compound, space group, system, functional, remark, result, lab value
Ir3Zn, I4/mmm, "(100) surface, 7.6 Å film", r2SCAN meta-GGA, -, average DOS within approximately ±0.2 eV of the Fermi level 0.904 states/eV per atom, -
CrB-type molybdenum monoboride, -, "(100) facet, film thickness 4.7 Å", AM05, -, average DOS within approximately ±0.2 eV of the Fermi level 0.722 states/eV per atom, -
LaPtRhGe2, P4/nmm, "(100) surface, 8.5 Å film", DFT-LDA, -, average DOS within approximately ±0.2 eV of the Fermi level 0.660 states/eV per atom, -
PdSrSb, -, "(11-20)-oriented film, ≈9-Å-thick layer with the outermost Sb substituted by Bi, indices in the ordered crystal's lattice basis", r2SCAN meta-GGA, doubtful, average DOS within approximately ±0.2 eV of the Fermi level 0.655 states/eV per atom, -
Au2InSb, Pmmn, "(100) facet, film thickness 6.6 Å", DFT-LDA, -, average DOS within approximately ±0.2 eV of the Fermi level 0.365 states/eV per atom, -
Ga5Au2, C2/c, "(001) facet, film thickness 12.3 Å", DFT (PBEsol), -, average DOS within approximately ±0.2 eV of the Fermi level 0.330 states/eV per atom, -
Rh2SrAs2, P21/c, "(001) facet, film thickness 16.7 Å", HSE06 hybrid DFT, -, average DOS within approximately ±0.2 eV of the Fermi level 0.271 states/eV per atom, -
Rh2PrSi2, I4/mmm, -, HSE12s, -, average DOS within approximately ±0.2 eV of the Fermi level 0.310 states/eV per atom; spin polarisation near the Fermi level -0.45 %; largest atomic spin magnetic moment 2.023 Bohr magnetons, "ordered moment 2.99 μB (polycrystal, for Pr, neutron diffraction)"
NbNi8, -, "(100) film, about 11 Å thick ({110} on the underlying cubic axes), with Cu for the outermost Ni", DFT-LDA, -, average DOS within approximately ±0.2 eV of the Fermi level 1.069 states/eV per atom, -
ZnPt5Ti4, P4/mmm, -, DFT (PBEsol), -, average DOS within approximately ±0.2 eV of the Fermi level 0.866 states/eV per atom; Hill-averaged shear modulus GH 92.04 GPa; Hill-averaged Young's modulus 241.6 GPa; elastic modulus C11 352.8 GPa; elastic modulus C12 124.3 GPa; elastic modulus C13 162.3 GPa, -
Bi2Ti, I4/mcm, "(101) facet, film thickness 11.2 Å", MVS, -, average DOS within approximately ±0.2 eV of the Fermi level 0.603 states/eV per atom, -
Sc5As4Se, I4/m, "(110) facet, film thickness 12.1 Å", r2SCAN meta-GGA, -, average DOS within approximately ±0.2 eV of the Fermi level 0.221 states/eV per atom, -
PdRh3, P4/mmm, -, r²SCAN+SOC, -, average DOS within approximately ±0.2 eV of the Fermi level 1.433 states/eV per atom; average vF 3.590 10⁵ m/s, -
Al4CoIr2, R-3m, "(0001) facet, film thickness 19.9 Å", BEEF-vdW, -, average DOS within approximately ±0.2 eV of the Fermi level 0.536 states/eV per atom, -
MnZr2Hf3, Cmmm, "(100) facet, film thickness 7.3 Å", DFT-LDA, -, average DOS within approximately ±0.2 eV of the Fermi level 1.563 states/eV per atom, -
protactinium(IV) oxide, Fm-3m, -, r²SCAN+D4, -, average DOS within approximately ±0.2 eV of the Fermi level 0.748 states/eV per atom; average vF 2.284 10⁵ m/s, -
Nb2Ta2Hf, -, "(0001)-oriented film, ≈10-Å-thick layer with the outermost Ta substituted by V, indices in the ordered crystal's lattice basis", HSE06 hybrid DFT, -, average DOS within approximately ±0.2 eV of the Fermi level 0.663 states/eV per atom; spin polarisation near the Fermi level -15.70 %; largest atomic spin magnetic moment 2.344 Bohr magnetons, -
CoSc2Si2, C2/m, "(010) facet, film thickness 3.9 Å", r2SCAN meta-GGA, -, average DOS within approximately ±0.2 eV of the Fermi level 0.881 states/eV per atom, -
Al3Pt2Sr2, C2/m, "(100) facet, film thickness 4.9 Å", DFT (PBEsol), doubtful, average DOS within approximately ±0.2 eV of the Fermi level 0.574 states/eV per atom, -
ZnSc6Te2, P-62m, -, HISS, -, average DOS within approximately ±0.2 eV of the Fermi level 0.679 states/eV per atom, -
HfTa4Si3, I4/mcm, "(101) surface, 11.3 Å film", r²SCAN+SOC, -, average DOS within approximately ±0.2 eV of the Fermi level 0.569 states/eV per atom, -
Rh4TiZr3, P4/mmm, "(110) facet, film thickness 11.0 Å", optB88-vdW, -, average DOS within approximately ±0.2 eV of the Fermi level 0.936 states/eV per atom, -
L10 NiFe, -, "(110) facet, film thickness 8.7 Å", DFT (PBEsol), -, average DOS within approximately ±0.2 eV of the Fermi level 0.876 states/eV per atom; spin polarisation near the Fermi level -58.09 %; largest atomic spin magnetic moment 2.906 Bohr magnetons, -
NbYSi, I4/mmm, "(100) facet, film thickness 3.9 Å", HSE06 hybrid DFT, -, average DOS within approximately ±0.2 eV of the Fermi level 1.157 states/eV per atom, -
TaTi2, -, "(10-11)-oriented film, ca. 9 Å thick", r2SCAN meta-GGA, -, average DOS within approximately ±0.2 eV of the Fermi level 1.622 states/eV per atom, -
In3Rh2, -, "(0001)-oriented film, thickness of about 11 Å, with substitution of the outermost In by Cd", WC, -, average DOS within approximately ±0.2 eV of the Fermi level 0.584 states/eV per atom, -
PdNi5, P-3m1, "(10-10) surface, 6.6 Å film", DFT (PBEsol), -, average DOS within approximately ±0.2 eV of the Fermi level 1.701 states/eV per atom; spin polarisation near the Fermi level -77.44 %; largest atomic spin magnetic moment 0.851 Bohr magnetons, -
Ti3AsSe3, P63/m, "(11-20) surface, 9.8 Å film", DFT (PBEsol), -, average DOS within approximately ±0.2 eV of the Fermi level 0.674 states/eV per atom, -
theta-CuGa2, P4/mmm, -, WC, -, average DOS within approximately ±0.2 eV of the Fermi level 0.256 states/eV per atom; average vF 11.23 10⁵ m/s, -
AgCeSi2, Cmcm, "(001) facet, film thickness 4.1 Å", BEEF-vdW, -, average DOS within approximately ±0.2 eV of the Fermi level 2.374 states/eV per atom; largest atomic spin magnetic moment 0.020 Bohr magnetons, -
Sn2AuNi, Pmmn, "(100) facet, film thickness 5.8 Å", r2SCAN meta-GGA, doubtful, average DOS within approximately ±0.2 eV of the Fermi level 0.571 states/eV per atom, -
Rh6Sc2B, Fm-3m, "(111) facet, film thickness 9.1 Å", r2SCAN meta-GGA, -, average DOS within approximately ±0.2 eV of the Fermi level 0.896 states/eV per atom, -